DFT results

| Crystal | Space group | System | lab value | Method | Remark | Result |
|---|---|---|---|---|---|---|
| trigonal Ag3In2 | P-3m1 | - | - | PBEsol | - | bulk modulus K 81 GPa |
| Hf2NbSe3Te3 | P3m1 | - | - | r²SCAN+rVV10 | - | volume 26.7 Å3/atom |
| rhombohedral CaTiCl6 | R-3 | - | - | HSE06 | - | second-order elastic constant C33 38.40 GPa; second-order elastic constant C44 18.50 GPa; VRH Poisson's ratio 0.204; longitudinal wave velocity of the polycrystalline aggregate 3.693 km/s; polycrystalline shear wave velocity 2.251 km/s; ΘD (elastic) 250.0 K |
| Ir2InB | Cmcm | -1% uniaxial strain along [010] | - | PBEsol | doubtful: the average over energy may be far from the value at the Fermi level itself, and can even change the other way | density of states within about 0.2 eV of the Fermi energy 0.312 states/eV per atom |
| Se | C2221 | - | Se (P21/c): volume 29.81 Å³/atom (299 K, diffraction) | r²SCAN+D3(BJ) | doubtful: it relaxed to a cell whose proportions differ from the given one's by over 8% | volume 28.9 Å3/atom |
| trigonal TaMo2Se4Te2 | P3m1 | - | - | r²SCAN+D3(BJ) | - | density of states within about 0.2 eV of the Fermi energy 0.519 states/eV per atom |
| hexagonal BaPd2 | P6/mmm | - | - | r2SCAN | - | bulk modulus K 61 GPa |
| orthorhombic CoSnAl2 | Cmcm | - | - | MACE-MPA-0 (machine-learned potential) | without LO-TO splitting | highest Γ-point phonon frequency 291 cm-1 |
| rhombohedral Y4Zn3In | R-3m | +2% biaxial strain in the (11-20) plane | - | MGGAC | - | density of states within about 0.2 eV of the Fermi energy 0.702 states/eV per atom |
| orthorhombic MnFeCo20Pt2 | Amm2 | - | - | SevenNet-0 (machine-learned potential) | - | ΔHf 0.00 eV per atom |
| monoclinic cesium monoantimonide (CsSb) | P21/c | - | CsSb (P212121): volume 46.16 Å³/atom (diffraction) | PBEsol | - | volume 45.6 Å3/atom |
| Pb2LaTaO6 | R-3 | - | - | r2SCAN | - | bulk modulus K 104 GPa |
| monoclinic C6ClI2N3O6 | C2 | - | - | rVV10 | - | D_calc 2.513 g/cm3; avg. NN distance rNN 1.416 Å; lattice parameter along the a axis 11.82 Å; length of lattice vector b 9.422 Å; lattice constant c 5.945 Å; conventional unit cell angle β 94.79 degrees |
| orthorhombic Cd3Cu2O5 | Immm | on the lattice of Ca3Cu2O5 | - | r2SCAN | - | avg. NN distance rNN 2.050 Å; mean first-shell distance at the Cd site 2.470 Å |
| monoclinic ordered Cs0.5K0.5IO3 | Pm | - | - | PBEsol | - | ΔHf -1.11 eV per atom |
| Ti2S3Te | P3m1 | at 4 GPa | - | LDA+SOC | - | density of states within about 0.2 eV of the Fermi energy 0.378 states/eV per atom |
| YRu3AlSn | P63/mmc | +1.2% biaxial strain in the (0001) plane | - | MACE-MPA-0 (machine-learned potential) | - | E_strain 2.556 meV atom⁻¹; direction-averaged in-plane stress σip (positive for tension) 1.818 GPa |
| monoclinic Co2NiPd | P21/m | - | - | PET-OMat-S (machine-learned potential) | - | ΔHf 0.06 eV per atom |
| orthorhombic Ba3Al2Ge2 | Immm | - | - | HISS | - | density of states within about 0.2 eV of the Fermi energy 0.276 states/eV per atom; shear modulus (VRH average) 25.16 GPa; Hill Young's modulus EH 61.66 GPa; VRH Poisson's ratio 0.225; longitudinal wave velocity of the polycrystalline aggregate 3.952 km/s; polycrystalline shear wave velocity 2.353 km/s |
| monoclinic KNaPuCl6 | Cm | +1% biaxial strain in the (001) plane | - | r2SCAN | - | magnetic moment per atom 0.44 μB per atom |
| PbHgSe2 | P-3m1 | - | - | PET-OMAD-S (machine-learned potential) | - | lowest zone-center optical phonon frequency (negative if imaginary) 44.20 cm-1 |
| orthorhombic PbHg2SnS4 | Pmmm | - | - | PBEsol | - | ΔHf -0.31 eV per atom |
| SeO2Cl2 | Fdd2 | - | - | rev-vdW-DF2 | - | electron effective mass 0.69 m_e |
| rhombohedral Ag3CuSe2 | R-3m | - | - | HSEsol | - | computed band gap 2.20 eV |